DFT results

formula; space group; system; theory; remark; result; experimental value
Cd4SeTe3; Pmm2; -; SevenNet-l3i5 (machine-learned potential); -; energy relative to the Pm structure -5.94 meV/atom; -
MoCrTe4; P-6m2; +2.25% shear strain between [11-20] and [1-100]; rev-vdW-DF2; -; "density of states within about 0.2 eV of the Fermi level 0.410 states/eV per atom; spin polarisation near the Fermi level 67.18 %; largest spin moment on one atom 2.310 μB; energy relative to the unstrained cell 1.199 meV/atom; shear stress 0.708 GPa"; -
NbFe3 intermetallic; Fm-3m; -; SevenNet-l3i5 (machine-learned potential); -; volume 12.9 Å³/atom; -
rock-salt ZrN; Fm-3m; +3% biaxial strain in the (001) plane, other dimensions held; r²SCAN; -; "density of states within about 0.2 eV of the Fermi level 0.347 states/eV per atom; mean Fermi velocity 9.768 10⁵ m/s; energy relative to the unstrained cell 41.03 meV/atom; mean in-plane stress, positive in tension 16.60 GPa"; -
Ta3V3C2N; P3; on the lattice of Ta3Nb3C2N; r²SCAN; -; density of states within about 0.2 eV of the Fermi level 0.483 states/eV per atom; -
InAlNSb; P3m1; -; rSCAN; doubtful; mean Fermi velocity 5.205 10⁵ m/s; -
NiAg; R-3m; -; PBE; -; formation energy 0.27 eV/atom; -
InGa3Al2P6; Pm; +1.5% uniaxial strain along [010], other dimensions held; r²SCAN; -; calculated band gap 1.85 eV; -
VSeTe; P-3m1; -; PBE; doubtful: it includes the strain energy of another functional's geometry; formation energy -0.48 eV/atom; -
ordered Al0.75Ga0.25Te; I422; at 6 GPa; PET-MAD-S 1.6 (machine-learned potential); -; volume 24.3 Å³/atom; -
cubic perovskite calcium stannate; -; at 2.5 GPa; GW (G0W0@PBEsol); -; calculated band gap 3.71 eV; CaSnO3 (Pnma) at ambient pressure: optical gap = 4.44 eV (at an unstated temperature)
AuIn2Sn2 intermetallic; Aea2; +4.5% biaxial strain in the (001) plane; MACE-MPA-0 (machine-learned potential); -; "energy relative to the unstrained cell 12.72 meV/atom; mean in-plane stress, positive in tension 1.669 GPa"; -